First-principles data

According to PBEsol, a (001)-oriented MnP-type GePt surface (film 9.1 angstroms in thickness) has a surface energy per unit area of 1.37 J m⁻².
According to PBE+D3(BJ), a 2D form of ordered Sn0.5Ge0.5Se2 (C2/m) (N = 2 layers) has an electron affinity χ of 5.57 eV.
According to PBE+D3(BJ), the (010) surface of In2AlPAs2 (Cm) (8.3 Å film) has a calculated minimum direct energy gap of 1.438 eV.
At the r2SCAN level, F substituting for O in LiNbO2 (P63/mmc) (1 in 16) shows a unit-cell parameter a of 2.897 angstrom, a unit-cell edge length c of 10.57 angstrom, an avg. dopant–NN distance (6 neighbors) of 2.216 angstrom and a per-atom volume change ΔV/V0 of 0.918 %.
According to LDA, an oxygen atom occupying a nitrogen lattice site (O_N) (next to 4 Sc) in InN3Sc2 (P3m1) (16.7% O doping) (remark: doubtful) has a total spin magnetic moment of the cell of 0.281 μB and a maximum local spin moment of 0.103 μB.
Experimentally, undoped MgSiN2 (Pna21) has a band gap of 5.6 eV (X-ray emission and absorption). According to LDA, Al substituting for Si in chalcopyrite MgSiN2 (I-42d) (25% Al) has a calculated max. energy gap near EF of 3.334 eV and a calculated energy of the lowest unoccupied state relative to the highest occupied state of 0.000 eV.
At the PBE+D3(BJ) level, ordered PtS0.5Se1.5 (C2/m) shows a mean spacing of neighbouring layers of 9.583 angstrom.
At the PBEsol level, a gallium atom occupying a cadmium lattice site (Ga_Cd) in CdMgO3Zn (P21/m) (1 of 4 replaced) shows a substitutional energy of -0.11 eV.
At the r²SCAN+rVV10 level, a 2D form of BN (P-6m2) (1-layer slab) shows a cleavage energy Ecl of 0.35 J m⁻².
Measurements on Ni3S4 (Fd-3m) find a = 9.476 Å (spinel). According to PBEsol, Ni3S4 (Fd-3m) has a unit-cell parameter a of 9.307 angstrom.
According to PBEsol, a nitrogen atom occupying an oxygen lattice site (N_O) (site 1 of 3) in O6Pb2TiZr (I4mm) (16.7% N doping) (remark: doubtful: the cells may differ in a second way, such as a distortion that only some of them made, so their differences needn't come from the stated change) has a unit-cell parameter a of 5.818 angstrom, a unit-cell edge length c of 8.017 angstrom and an avg. dopant–NN distance (2 neighbors) of 2.134 angstrom.
According to revPBE, a cobalt atom occupying a lithium lattice site (Co_Li) in cubic CsLiMoO4 (1 of 4 replaced) has a total spin magnetic moment of the cell of 2 μB and a maximum local spin moment of 2.038 μB.
According to MACE-MPA-0 (machine-learned potential), a neutral Hf vacancy in HfSSe (P3m1) (27-atom cell, from the pure elements) (remark: doubtful: it includes the strain energy of another functional's geometry) has a formation enthalpy of 7.03 eV.
At the PBE level, a (010)-oriented α-F2Pb surface (film 3.9 angstroms in thickness) shows an E_vac − E_VBM of 7.02 eV.
According to r2SCAN, a (010)-oriented S2Ti surface (Pca21) (film 11.8 angstroms in thickness) has an electron affinity χ of 5.55 eV.
As measured, bulk CsCl (Pm-3m) has a band gap of 8.3 eV. According to HSE06, the (110) surface of rock-salt CsCl (Fm-3m) (4.9 Å film) has a calculated minimum direct energy gap of 5.543 eV.